Calculated properties

r2SCAN+D3(BJ)-ATM gives Sr2AlNbO6 [Fm-3m] (+1.6% uniaxial strain along [110]) a static dielectric constant κ of 26.3. Experimentally, unstrained Sr2AlNbO6 (Fm-3m) has a static permittivity of 18.7 (polycrystal, 90 K, capacitance bridge). HSE06+D3(BJ) gives Al$_{2}$Ge [P6$_{3}$/mmc] a minimum optical phonon frequency ω$_{min}$ at the Γ point (imaginary modes negative) of 42.70 cm-1. mBEEF gives BaCaLa$_{2}$Au [P4/mmm] a mean atomic volume of 42.3 Å³ per atom. DFT-LDA gives Pt$_{2}$PdZn$_{4}$ [I4/mmm] a near-Fermi-level density of states (DOS, window half-width ≈ 0.2 eV) of 0.258 states/eV per atom.